Hf6NiGe2 (P-62m) | r²SCAN+SOC | volume 18.9 A^3/atom
AgLa2Si (No. 47) | MS-B86bl | volume 26.3 A^3/atom
Heusler InCu2Sc | BLYP | volume 17.3 A^3/atom [observed: volume 16.09 Å³/atom (diffraction)]
In4Al3N6As (R3m) | PBEsol | volume 14.8 A^3/atom
TeBr3 (Cm), at 1 GPa | optB88-vdW | volume 32.7 A^3/atom
BiSrBaSbO6 (No. 8) | SevenNet-0 (machine-learned potential) | volume 15.8 A^3/atom
NbPt3 (Pm-3m) | r2SCAN | volume 15.7 A^3/atom [observed: NbPt3 (P21/m): volume 15.35 Å³/atom (diffraction)]
TaPd (P4/nmm) | r2SCAN | volume 16.4 A^3/atom
TiZrHfSe5S (No. 8) | HSE06+D3(BJ) | volume 22.4 A^3/atom
V2TaSn (Cmcm), -2.25% biaxial strain in the (001) plane | r2SCAN | volume 15.8 A^3/atom
half-Heusler YPdSb (F-43m), -1.2% biaxial strain in the (001) plane | optB86b-vdW | volume 23.2 A^3/atom
MoAu5 (Cmmm) | HSE06 (remark: not the ground state) | volume 17.7 A^3/atom
ZnHg3CdSe5 (No. 44), pressurized to 8 GPa | r²SCAN+SOC | volume 24.8 A^3/atom
AlGaB2N4 (No. 160), pressurized to 20 GPa | r2SCAN | volume 7.8 A^3/atom
SnAg3 (No. 25) | MS-B86bl (remark: doubtful: it relaxed to a cell whose proportions differ from the given one's by over 8%) | volume 18.8 A^3/atom [observed: SnAg3 (Pmmn): volume 18.49 Å³/atom (diffraction)]
AlYLa2N (No. 123) | LDA | volume 23.5 A^3/atom